Computed values

Within DFT-PBEsol, Cd2ZnTe3 in I-4m2, #119 is found to have an orientationally averaged effective hole mass (harmonic average) of 0.151 m_0, a modulus of rigidity (Hill average) of 16.69 GPa, an aggregate Young's modulus Y (VRH) of 44.48 GPa, an elastic stiffness c11 of 70.69 GPa and an elastic stiffness c12 of 24.40 GPa.
VNbCB in R3m, #160 was studied in MACE-MPA-0 (machine-learned potential), where its lowest zone-center optical phonon frequency (negative if imaginary) equals 198.7 cm-1.
Within WC, marcasite RuP2 (remark: doubtful) is found to have an orientationally averaged effective hole mass (harmonic average) of 0.257 m_0.
Within DFT-PBEsol, HfNbAl6 in Cmmm, #65 is found to have a D_calc of 5.527 g cm⁻³, a mean nearest-neighbour distance of 2.725 Å, a lattice parameter a of 5.468 Å, a lattice parameter b of 8.704 Å, a cell length c of 5.470 Å and a Hf–neighbour distance averaged over the 12 closest atoms of 2.855 Å.
Within LAK, MgSe2 in Pa-3 (on the lattice of MgTe2) is found to have an effective mass of electrons of 0.68 m_0.
ordered In0.5Al0.5P in P-4m2, #115 was studied in PBE+D3(BJ), where its calculated band gap Eg equals 1.63 eV. As measured, In0.5Al0.5P (alloy, F-43m) has a smallest direct gap of 2.69 eV (film, 5 K).
LaAlO3 in P-6m2, #187 was studied in DFT-PBEsol, where its D_calc equals 4.347 g cm⁻³, its mean nearest-neighbour distance equals 2.086 Å, its lattice parameter a equals 5.767 Å, its cell length c equals 2.836 Å and its average distance from the Al site to its 6 nearest neighbors equals 2.014 Å. In experiments on LaAlO3 (pseudocubic perovskite, R-3c), the density is 6.51 g/cm³ (single crystal, 298 K).
rock-salt RbCl in Fm-3m was studied in DFT-PBEsol (remark: doubtful), where its orientationally averaged effective hole mass (harmonic average) equals 1.638 m_0.
Within TPSS, Li2AuSn in F-43m (at 16 GPa) is found to have a mean density of states in a window of roughly ±0.2 eV centred on EF of 0.216 states/eV per atom and an average band velocity magnitude at EF of 11.67 10⁵ m/s.
Ta in Im-3m was studied in DFT-PBE, where its mean density of states in a window of roughly ±0.4 eV centred on EF equals 1.273 states/eV per atom.
ZrTiC in R3m, #160 was studied in DFT-PBEsol, where its ρph(300 K) in the ab plane equals 19.06 μΩ·cm, its 300 K lattice-scattering resistivity along c equals 36.62 μΩ·cm, its electron-phonon mass enhancement parameter λ equals 0.272 and its electronic mean free path ℓ at room temperature equals 7.011 nm.
Within DFT-PBEsol, OsTe2 in Pa-3 (remark: doubtful) is found to have a mean density of states in a window of roughly ±0.4 eV centred on EF of 0.102 states/eV per atom.
Within DFT-r2SCAN, AgCuAl in P3m1, #156 is found to have a mean density of states in a window of roughly ±0.2 eV centred on EF of 0.292 states/eV per atom, an average band velocity magnitude at EF of 9.587 10⁵ m/s, a modulus of rigidity (Hill average) of 38.27 GPa, an aggregate Young's modulus Y (VRH) of 103.5 GPa, an elastic stiffness c11 of 175.7 GPa and an elastic stiffness c12 of 96.95 GPa.
Within DFT-PBEsol, ordered AlSb0.25As0.75 in P-43m, #215 is found to have an atomic volume of 24.4 Å³/atom.
half-Heusler MgPtSb in F-43m was studied in DFT-r2SCAN, where its mean density of states in a window of roughly ±0.2 eV centred on EF equals 0.390 states/eV per atom and its average band velocity magnitude at EF equals 8.494 10⁵ m/s.
SrGaGeH in P3m1 (+1.5% biaxial strain in the (0001) plane) was studied in DFT (LDA), where its atomic volume equals 18.4 Å³/atom.